Computed values

When BaIrPdO6 in P312 (-0.8% biaxial strain in the (0001) plane) is calculated with GGA-PBEsol (remark: without LO-TO splitting), the highest zone-center phonon frequency is 674 cm⁻¹.
When Ga6AlAsSb6 in Imm2 (+1% uniaxial strain along [100]) is calculated with PET-OMAD-S (machine-learned potential) (remark: without LO-TO splitting), the highest zone-center phonon frequency is 316 cm⁻¹.
When Sr2CAs2ClBr in Cm (-0.5% uniaxial strain along [010]) is calculated with HSE06 (remark: without LO-TO splitting), the highest zone-center phonon frequency is 1117 cm⁻¹.
We ran MACE-MPA-0 (machine-learned potential) on Sn2Cd2SSe3 in R3m (on the lattice of Sn2Ge2SSe3) (remark: without LO-TO splitting) and found that its highest zone-center phonon frequency is 194 cm⁻¹.
When Ta2NbAsP2 in Amm2 (-3% uniaxial strain along [001]) is calculated with GGA-PBEsol (remark: without LO-TO splitting), the highest zone-center phonon frequency is 381 cm⁻¹.
When ZrPt2Ga in P63/mmc is calculated with r²SCAN (remark: without LO-TO splitting), the highest zone-center phonon frequency is 218 cm⁻¹.
When Cu3AsS4 in P-43m (+3% biaxial strain in the (111) plane) is calculated with PET-MAD-S 1.6 (machine-learned potential) (remark: without LO-TO splitting), the highest zone-center phonon frequency is 307 cm⁻¹.
When MgAgCl3 in R-3 is calculated with LDA (remark: without LO-TO splitting), the highest zone-center phonon frequency is 304 cm⁻¹.
When Tl2SiCl6 in Fm-3m is calculated with GGA-PBEsol (remark: without LO-TO splitting), the highest zone-center phonon frequency is 413 cm⁻¹.
We ran HSE06 on PdAuCuSn2 in P3m1 (remark: without LO-TO splitting) and found that its highest zone-center phonon frequency is 195 cm⁻¹.
When InGa3Al2N6 in Pmm2 is calculated with GGA-PBEsol (remark: without LO-TO splitting), the highest zone-center phonon frequency is 754 cm⁻¹.
When CrIr3 in Pm-3m (-0.75% biaxial strain in the (110) plane) is calculated with r²SCAN (remark: without LO-TO splitting), the highest zone-center phonon frequency is 208 cm⁻¹.
When Cs4Cu4Te3Se in Cm (-4.5% uniaxial strain along [100]) is calculated with GGA-PBEsol (remark: without LO-TO splitting), the highest zone-center phonon frequency is 310 cm⁻¹.
We ran GGA-PBEsol on CdZnTe2 in Pmm2 (+2% biaxial strain in the (001) plane) (remark: without LO-TO splitting) and found that its highest zone-center phonon frequency is 181 cm⁻¹.
We ran HSE03 on RbLiZnF6 in P312 (on the lattice of RbLiHgF6) (remark: without LO-TO splitting) and found that its highest zone-center phonon frequency is 447 cm⁻¹.
We ran HSE06 on NaSr2LaSe4 in P2/m (on the lattice of NaSr2LaS4) (remark: without LO-TO splitting) and found that its highest zone-center phonon frequency is 209 cm⁻¹.
We ran PET-OMAD-S (machine-learned potential) on In2GaAlP3Sb in Cm (remark: without LO-TO splitting) and found that its highest zone-center phonon frequency is 382 cm⁻¹.
When LaTiPt2Zn in I-4m2 (+2.25% biaxial strain in the (100) plane) is calculated with GGA-PBEsol (remark: without LO-TO splitting), the highest zone-center phonon frequency is 231 cm⁻¹.
When AgCu2I4 in P-42m (+1.2% biaxial strain in the (001) plane) is calculated with PET-MAD-S 1.6 (machine-learned potential) (remark: without LO-TO splitting), the highest zone-center phonon frequency is 159 cm⁻¹.
We ran HSE06 on LaPdMnGe2 in I-4m2 (+2% biaxial strain in the (110) plane) (remark: without LO-TO splitting) and found that its highest zone-center phonon frequency is 216 cm⁻¹.
We ran HISS on TaZr2Mo5 in I4/mmm (remark: without LO-TO splitting) and found that its highest zone-center phonon frequency is 254 cm⁻¹.
As measured, unstrained SiC (15R, R3m) has a highest zone-centre phonon of 965 cm⁻¹ (Raman). We ran SevenNet-l3i5 (machine-learned potential) on 15R-carborundum (+0.8% uniaxial strain along [11-20]) (remark: without LO-TO splitting) and found that its highest zone-center phonon frequency is 896 cm⁻¹.
When Nb8AsP7 in Cmm2 (+1.6% biaxial strain in the (010) plane, other dimensions held) is calculated with r²SCAN (remark: without LO-TO splitting), the highest zone-center phonon frequency is 373 cm⁻¹.
As measured, unstrained HgSe (F-43m) has a highest zone-centre phonon of 133 cm⁻¹ (90 K, Raman scattering). We ran r²SCAN on zinc-blende mercury(II) selenide (-2% biaxial strain in the (111) plane) (remark: without LO-TO splitting) and found that its highest zone-center phonon frequency is 125 cm⁻¹.
We ran GGA-PBEsol on SiGe2 in Pnnm (remark: without LO-TO splitting) and found that its highest zone-center phonon frequency is 324 cm⁻¹.
We ran MACE-MPA-0 (machine-learned potential) on Zr3SiSe in Cmcm (remark: without LO-TO splitting) and found that its highest zone-center phonon frequency is 327 cm⁻¹.
When YPd2P2 in P4/mmm is calculated with GGA-PBEsol (remark: without LO-TO splitting), the highest zone-center phonon frequency is 437 cm⁻¹.
When SrMnGe in P4/nmm (-1% uniaxial strain along [001]) is calculated with GGA-PBEsol (remark: without LO-TO splitting), the highest zone-center phonon frequency is 280 cm⁻¹.
We ran PET-MAD-S 1.6 (machine-learned potential) on KLi2F3 in Immm (-0.8% biaxial strain in the (010) plane) (remark: without LO-TO splitting) and found that its highest zone-center phonon frequency is 507 cm⁻¹.
When B2Al4AsSb5 in P3m1 (+4.5% shear strain between [0001] and [1-100]) is calculated with PET-OMAD-S (machine-learned potential) (remark: without LO-TO splitting), the highest zone-center phonon frequency is 543 cm⁻¹.
We ran r²SCAN on NiCuIn in Amm2 (remark: without LO-TO splitting) and found that its highest zone-center phonon frequency is 276 cm⁻¹.
We ran r²SCAN on Al2B6N5P3 in P3m1 (-3% biaxial strain in the (0001) plane) (remark: without LO-TO splitting) and found that its highest zone-center phonon frequency is 1079 cm⁻¹.